| Crystal | Symmetry | Case | experiment | Functional | Remark | Result |
|---|---|---|---|---|---|---|
| Cs2GeCl5Br | I4mm | - | - | PET-OMat-S (machine-learned potential) | - | enthalpy of formation -1.6 eV per atom |
| ordered Hf3Te0.5Se1.5 | Amm2 | +1% equibiaxial strain in (001) | - | rVV10 | - | density of states N(E) averaged over approximately EF ± 0.2 eV 0.394 states/eV per atom; strain-induced change in total energy 3.242 meV per atom; mean biaxial stress (tension positive) 2.153 GPa |
| Ba3Mg2As4 | C2/m | at 3 GPa | - | PET-OMAD-S+D3(BJ) (machine-learned potential) | without LO-TO splitting | highest Γ-point phonon frequency 293 cm^-1 |
| calcium oxide (CaO2) | Cmcm | - | - | PBEsol | without LO-TO splitting | highest Γ-point phonon frequency 898 cm^-1 |
| PtZr2S3Se3 | P3m1 | - | - | optB88-vdW | doubtful: it includes the strain energy of another functional's geometry | enthalpy of formation -1.2 eV per atom |
| Ca2LaFeO6 | Fm-3m | - | - | SCAN | not the ground state | atomic volume 14 A^3/atom |
| Cu-Al compound Cu2Al | Fm-3m | - | - | HISS | - | computed band gap 0.0 eV |
| lithium lanthanum rhodium antimonide (LiLaRhSb) | F-43m | - | - | r²SCAN | - | direction-averaged hole mass mh (harmonic mean) 0.274 mₑ |
| tin selenide (SnSe) | P3m1 | - | - | LDA | doubtful: it relaxed to a cell whose proportions differ from the given one's by over 8%; without LO-TO splitting | highest Γ-point phonon frequency 163 cm^-1 |
| magnesium oxide (MgO) | - | +2.4% equibiaxial strain in (110) | unstrained MgO (Fm-3m): band gap = 7.8 eV | LDA | - | computed band gap 4.5 eV |
| Sn3Pb3S2Se4 | C2 | -1% equibiaxial strain in (010) | - | PET-OMat-S (machine-learned potential) | - | lowest optical-branch frequency at the BZ center (negative for an imaginary mode) 27.23 cm^-1 |
| Ru-Co compound RuCo5 | Cmmm | - | - | PBEsol | - | enthalpy of formation 0.1 eV per atom |
| TeO2 | Fdd2 | - | TeO2 (amorphous): optical gap = 3.79 eV (UV optical absorption) | DD-r2SCANH+SOC | - | computed band gap 5.2 eV |
| Zr-V-Mn compound Zr2VMn | R-3m | - | - | HSEsol | - | computed band gap 0.0 eV |
| C4BiSbO6 | Cm | - | - | evGW0@r2SCAN | - | computed band gap 4.3 eV |
| InGa3Te3S | P3m1 | - | - | MACE-MPA-0+D3(BJ) (machine-learned potential) | without LO-TO splitting | highest Γ-point phonon frequency 259 cm^-1 |